Calculated properties

Cs2MgSn3Se8 (P212121) was studied in revPBE (remark: it relaxed far from the starting structure), where its cell parameter a equals 8.216 Å, its lattice constant b equals 15.083 Å and its c-axis lattice parameter equals 19.292 Å. When it is measured, a = 7.905, b = 12.766, c = 18.474 Å (293 K, diffraction, on the paper's own axes).
Within DFT (PBE), FeB-type MnB is found to have a cell parameter a of 5.439 Å and a c-axis lattice parameter of 4.110 Å. Experimentally, it has a = 5.539, b = 2.962, c = 4.127 Å (single crystal, 295 K, single-crystal X-ray diffraction, on the paper's own axes).